Simulation summary

- ZnBiF$_6$ (R$\bar{3}$, rhombohedral), [0001] axis strained uniaxially by -1.2%: DFT (PBEsol) volume 16.1 Å³/atom
- CrTaO$_4$ (chromium tantalate) (Cmmm, orthorhombic), (001) plane strained biaxially by -3%, remaining dimensions unchanged: DFT (PBEsol) largest spin moment on one atom 2.626 μB
- La$_2$TiVO$_6$ (P4/mmm, tetragonal): r2SCAN meta-GGA density of states within about 0.2 eV of the Fermi level 0.445 states/eV per atom, spin polarisation near the Fermi level 28.82 %, largest spin moment on one atom 1.896 μB
- InAlBi$_2$ (P$\bar{4}$m2, tetragonal): HSE06 hybrid DFT calculated band gap 0.00 eV
- PbMgSeTe (R3m, rhombohedral): DFT (PBE) hole mass (harmonic mean over directions) 0.271 m_e, shear modulus (Hill average) 23.34 GPa, Young's modulus (Hill average) 59.80 GPa, elastic constant C11 75.06 GPa, elastic constant C12 30.09 GPa
- Eu$_4$CoSn (F$\bar{4}$3m, cubic): PBE+U net moment 4.86 μB/atom
- Pt$_3$Pd$_3$GeSi$_2$ (Amm2, orthorhombic), biaxially strained by +1.2% in the (001) plane: revPBE density of states within about 0.2 eV of the Fermi level 0.198 states/eV per atom
- In$_2$Ga$_5$As$_7$ (P1, triclinic), biaxially strained by +1.2% in the (100) plane: r2SCAN meta-GGA volume 24.7 Å³/atom
- InAl (R$\bar{3}$m, rhombohedral): optB88-vdW volume 23.3 Å³/atom
- SnO$_2$ (tin dioxide) (P4$_2$/nmc, tetragonal), fixed ZrO$_2$ cell: MACE-MPA-0 (machine-learned potential) elastic constant C11 235.7 GPa, elastic constant C12 214.9 GPa, elastic constant C13 46.87 GPa, elastic constant C33 214.5 GPa, elastic constant C44 -19.40 GPa
- Zn$_2$Cr$_2$Nb$_2$O$_9$ (P1, triclinic): r2SCAN meta-GGA calculated gap between filled and empty bands at the mesh's k-points, which can be wider than the band gap (0 if under 0.1 eV) 0.19 eV
- GeSi$_2$ (P3m1, trigonal): DFT (PBE) volume 21.4 Å³/atom
- NiCrO$_4$ (nickel chromate) (Pnma, orthorhombic): SevenNet-0 (machine-learned potential) bulk modulus 19 GPa
- antifluorite potassium oxide: r2SCAN meta-GGA density 2.417 g/cm³, mean distance to the nearest neighbour 2.760 Å, lattice constant a 6.373 Å, mean distance from the O site to its 8 nearest neighbours 2.760 Å; vs measured: density = 2.3 g/cm³ (298 K), a = 6.45 Å (cF12)
- Ga$_2$PSb (P3m1, trigonal), biaxially strained by +2% in the (0001) plane: DFT (PBE) lattice constant a 4.214 Å, lattice constant c 6.790 Å, density 4.646 g/cm³, mean distance to the nearest neighbour 2.490 Å, shortest distance from P to its first shell of neighbours 2.399 Å, longest distance from P to its first shell of neighbours 2.531 Å
- Fe (iron) (I4/mmm, tetragonal), biaxially strained by -1% in the (001) plane: EAM (force field) (remark: doubtful) energy relative to the unstrained cell 0.575 meV/atom, mean in-plane stress, positive in tension -0.824 GPa
- TiNiAl2 (Fm-3m), at 4.5 GPa: DFT (PBEsol) density of states within about 0.2 eV of the Fermi level 1.021 states/eV per atom, mean Fermi velocity 2.086 10⁵ m/s, spin polarisation near the Fermi level 0.98 %
- Pt$_3$Cd$_3$Ge$_2$ (Pmm2, orthorhombic): DFT (PBEsol) volume 18.0 Å³/atom
- wurtzite boron nitride, [11$\bar{2}$0] axis strained uniaxially by +3%: DFT (PBE) mean electronic relative permittivity 4.630; vs measured: unstrained BN (phase not stated): electronic permittivity = 4.5
- rocksalt copper(I) bromide: HSE06 hybrid DFT calculated band gap 1.96 eV; vs measured: CuBr (F-43m): band gap = 3.08 eV
- Ba$_3$Ti$_2$SnO$_9$ (Cm, monoclinic), fixed Pb$_3$Ti$_2$SnO$_9$ cell: HSEsol calculated band gap 4.13 eV
- In$_2$GaAlO$_6$ (P$\bar{6}$m2, hexagonal): DFT-LDA mean electron mass 0.23 m_e
- δ-WN (P-6m2), +1% uniaxial strain along [1-100]: DFT (PBEsol) calculated band gap 0.00 eV
- CdBe$_4$STe$_4$ (Imm2, orthorhombic): MACE-MPA-0+D3(BJ) (machine-learned potential) bulk modulus 64 GPa
- BaSrZr$_2$O$_6$ (P4/mmm, tetragonal), sheared by +2.25% between the [100] and [001] axes: DFT (PBEsol) (remark: doubtful) hole mass (harmonic mean over directions) 1.227 m_e
- WMoSe$_4$, two-dimensional crystal, ε$_{xx}$ = +2.4%, other strain components zero, x ∥ shortest lattice vector: PET-OMat-S (machine-learned potential) (remark: without LO-TO splitting) top optical phonon 329 cm-1
- PbSe (lead selenide) (Cmcm, orthorhombic): HSEsol calculated band gap 1.18 eV; vs measured: PbSe (Fm-3m): band gap = 0.15 eV (12 K, laser emission)
- WSeTe (P-6m2), P-6m2 order with 7% unlike pairs: rev-vdW-DF2 energy relative to the P-6m2 order with 0% unlike pairs -0.395 meV/atom
- SnGe$_4$Te$_5$ (Cm, monoclinic), [100] axis strained uniaxially by +1.2%: DFT (PBEsol) longest distance from Te to its first shell of neighbours 3.241 Å, mean transverse strain -0.249 %
- RuPd2Co3Si3 (Amm2): LDA (VWN) net moment 0.00 μB/atom
- Al$_4$TeSe$_2$S (P3m1, trigonal), (0001) plane strained biaxially by +1.5%, remaining dimensions unchanged: SCAN calculated band gap 1.23 eV
- Li$_2$CuO$_2$ (lithium cuprate) (C2/c, monoclinic), [100] axis strained uniaxially by -1.5%: SCAN density of states within about 0.2 eV of the Fermi level 0.438 states/eV per atom